DFT results

Formula & Space group & Case & measured & Method & Result \\
\hline
trigonal Sc$_{3}$Zn$_{2}$Ga & P-3m1 & (0001) in-plane biaxial strain of +1.6% & - & DFT-r2SCAN & a-axis lattice constant 4.786 Å; unit-cell edge length c 5.749 Å; ρ 4.882 g/cm^3; average nearest-neighbor distance ⟨d$_{NN}$⟩ 2.832 Å; minimum first-shell coordination distance d$_{min}$ of Zn 2.811 Å; longest Zn–neighbour distance in the first coordination sphere 3.407 Å \\
orthorhombic MgZnTe$_{2}$ & Pmc2$_{1}$ & (100) in-plane biaxial strain of -2.4% & - & DFT-r2SCAN & a-axis lattice constant 4.529 Å; lattice parameter b 7.541 Å; unit-cell edge length c 7.119 Å; ρ 4.710 g/cm^3; average nearest-neighbor distance ⟨d$_{NN}$⟩ 2.669 Å; minimum first-shell coordination distance d$_{min}$ of Mg 2.759 Å \\
trigonal MgCa$_{2}$F$_{6}$ & P-31m & -3% [0001] uniaxial strain & - & DFT-r2SCAN & a-axis lattice constant 5.673 Å; unit-cell edge length c 4.273 Å; ρ 3.046 g/cm^3; average nearest-neighbor distance ⟨d$_{NN}$⟩ 2.081 Å; minimum first-shell coordination distance d$_{min}$ of F 2.031 Å; longest F–neighbour distance in the first coordination sphere 2.253 Å \\
rhombohedral TiTa$_{4}$ & R-3m & - & - & DFT-PBEsol & a-axis lattice constant 4.623 Å; unit-cell edge length c 14.10 Å; ρ 14.73 g/cm^3; average nearest-neighbor distance ⟨d$_{NN}$⟩ 2.792 Å \\
Ru (elemental ruthenium) & - & -1.5% [0001] uniaxial strain & unstrained Ru (P63/mmc): a = 2.704, c = 4.278 Å (powder, X-ray diffraction); unstrained Ru (hexagonal, P63/mmc): density 12.41 g/cm³ (293 K) & DFT-r2SCAN & a-axis lattice constant 2.712 Å; unit-cell edge length c 4.205 Å; ρ 12.53 g/cm^3; average nearest-neighbor distance ⟨d$_{NN}$⟩ 2.621 Å; minimum first-shell coordination distance d$_{min}$ of Ru 2.621 Å; longest Ru–neighbour distance in the first coordination sphere 2.712 Å \\
orthorhombic BaZrF$_{6}$ (barium fluorozirconate) & Cmme & - & a = 7.681, b = 11.357, c = 5.511 Å (293 K, X-ray diffraction, on the paper's own axes) & DFT-HSE06 & a-axis lattice constant 7.670 Å; lattice parameter b 11.38 Å; unit-cell edge length c 5.552 Å; ρ 4.694 g/cm^3; average nearest-neighbor distance ⟨d$_{NN}$⟩ 2.155 Å; minimum first-shell coordination distance d$_{min}$ of Zr 2.029 Å \\
tetragonal Rb$_{2}$KTcO$_{4}$ & I-4 & - & - & DFT-r2SCAN & a-axis lattice constant 6.396 Å; unit-cell edge length c 7.862 Å; ρ 3.841 g/cm^3; average nearest-neighbor distance ⟨d$_{NN}$⟩ 2.168 Å; minimum first-shell coordination distance d$_{min}$ of Rb 2.789 Å; longest Rb–neighbour distance in the first coordination sphere 2.871 Å \\
orthorhombic BaTlSb & Cmc2$_{1}$ & - & - & DFT-PBEsol & a-axis lattice constant 4.840 Å; lattice parameter b 8.367 Å; unit-cell edge length c 11.01 Å; ρ 6.904 g/cm^3; average nearest-neighbor distance ⟨d$_{NN}$⟩ 3.192 Å; average distance between Tl and its 3 nearest neighbours 3.098 Å \\